Computed values

## titanium tribromide (R-3c, rhombohedral)
r²SCAN+rVV10 results
ΔE_f: -1.36 eV/atom
measured: TiBr3 (phase not stated): formation enthalpy = -548.5 kJ/mol (298 K)

## PdMgCa (Pnma, orthorhombic)
r2SCAN results
cell volume per atom: 22.4 Å³/atom

## Mg5B6O14 (P-1, triclinic)
PBE0 results
calculated min. direct gap: 7.78 eV
calculated density: 2.77 g/cm³
signed distance to the hull of all other phases (positive above): 60 meV atom⁻¹

## cubic antiperovskite Sr3SiO, no spin
r2SCAN results
cell volume per atom: 25.5 Å³/atom
measured: Sr3SiO (Pnma): volume = 25.54 Å³/atom (diffraction)

## Sr2Co2O5 (Ima2)
r²SCAN+U results
calculated density: 5.24 g/cm³
N(E_F): 0.31 per eV per atom

## Li3GdSb2 (P-3m1)
PBE results
cell volume per atom: 21.7 Å³/atom

## VClF2 (C2/c, monoclinic)
r²SCAN+U results
magnetization M: 0.00 Bohr magnetons per atom

## IrVGe (F-43m, cubic)
r2SCAN results
magnetization M: 0.00 Bohr magnetons per atom

## KSi2BS6 (P1)
HSE06 results
calculated VBM–CBM gap: 4.14 eV

## Y2Cr2C3 (C2/m)
r2SCAN results
cell volume per atom: 13.5 Å³/atom

## ZnSr2TeO6 (Fm-3m, cubic)
r2SCAN results
cell volume per atom: 12.6 Å³/atom

## Cr2MnO5 (C2/c, monoclinic)
r2SCAN results
cell volume per atom: 9.7 Å³/atom

## CuSiO2F2 (Cmcm, orthorhombic)
r2SCAN results
calculated VBM–CBM gap: 1.93 eV

## Pd2Ba3O7 (I4/mmm, tetragonal)
r2SCAN results
magnetization M: 0.00 Bohr magnetons per atom

## Co2Ni2ZnO5 (R-3m, rhombohedral)
r²SCAN+U results
magnetization M: 0.00 Bohr magnetons per atom

## ScFeMnO4 (Imma, orthorhombic)
HSE06 results
maximum local magnetic moment: 4.04 μ_B
volume magnetization μ_0M: 0.00 T
energy advantage of parallel spin alignment over the best alternative arrangement: -120 meV per magnetic atom

## Cu2K2GeS4 (P2/c, monoclinic)
HSE06 results
cell volume per atom: 22.1 Å³/atom

## FeCo2Sb3O12 (I4_1md, tetragonal)
r²SCAN+U results
ΔE_f: -1.53 eV/atom

## YO2H2F (P-1, triclinic), gap: HSE06
the Bethe-Salpeter equation (on r²SCAN's bands, from HSE06's gap) results
excitation energy of the lowest bright exciton (using the HSE06 band gap): 5.85 eV

## iron(III) niobate (P-42_1m, tetragonal)
r²SCAN+U results
shear elastic modulus: 99 GPa
modulus of elasticity: 258 GPa

## LiW2BO8 (Pnn2)
r2SCAN results
calculated density: 5.94 g/cm³
signed distance to the hull of all other phases (positive above): 34 meV atom⁻¹
atomisation energy per atom: 6.24 eV/atom

## Cs10Br3Cl7 (Cmmm)
PBE results
calculated density: 1.87 g/cm³
signed distance to the hull of all other phases (positive above): 61 meV atom⁻¹
atomisation energy per atom: 2.95 eV/atom

## LiCeBi2 (P4/nmm)
r2SCAN results
cell volume per atom: 28.1 Å³/atom

## Nb2Mn2Ba4O11 (I4/mmm, tetragonal)
PBEsol results
calculated density: 6.31 g/cm³